With r²SCAN+rVV10, we obtain for ZnCr2O2Cl4 [C2/m] a bulk modulus of 32 GPa.
Calculations on Rb2O2 [Pnma] with r2SCAN yield a bulk modulus of 30 GPa.
Calculations on Bi1 Te1 U1 [P4/nmm, No. 129] with r²SCAN+rVV10 yield a bulk modulus of 61 GPa.
With r2SCAN, we obtain for Cr2 Mn1 N1 [C222₁, No. 20] (without spin polarization) a bulk modulus of 298 GPa.
With r2SCAN, we obtain for Cu1 Ge1 Yb1 [P6₃/mmc, No. 194] a bulk modulus of 72 GPa.
With r²SCAN+U, we obtain for Fe1 O4 V1 [P2₁/c, No. 14] a bulk modulus of 48 GPa. When Fe1 O4 V1 (P2/c) is measured, the bulk modulus is 174 GPa (high-pressure powder XRD).
With PBE, we obtain for B4 Co1 Cr5 [P4/m, No. 83] a bulk modulus of 294 GPa.
With PBE, we obtain for Er1 Mg2 [I4/mmm, No. 139] a bulk modulus of 39 GPa.
With r2SCAN, we obtain for Be2B6N7 [R-3m] a bulk modulus of 323 GPa.
Calculations on O6 Sr1 Ta2 [P3̄1m, No. 162] with r2SCAN yield a bulk modulus of 105 GPa.
With r²SCAN+rVV10, we obtain for B1 Cs1 Hg1 O3 [P6̄, No. 174] a bulk modulus of 41 GPa.
With r2SCAN, we obtain for LaAuSn [P-62m] a bulk modulus of 75 GPa.
Calculations on Mg1 Pd2 Y1 [Fm3̄m, No. 225] with r2SCAN yield a bulk modulus of 96 GPa.
Calculations on Au1 Pt1 Zn2 [I4/mmm, No. 139] with PBE yield a bulk modulus of 147 GPa.
With r2SCAN, we obtain for cubic perovskite PbZrO₃ a bulk modulus of 171 GPa. In experiments on PbZrO3 (orthorhombic (I), Pbam), the bulk modulus is 154 GPa (K0' fixed at 4, Birch-Murnaghan fit, X-ray diffraction).
Calculations on Cl7 Cu4 V1 [F4̄3m, No. 216] with r²SCAN+U yield a bulk modulus of 45 GPa.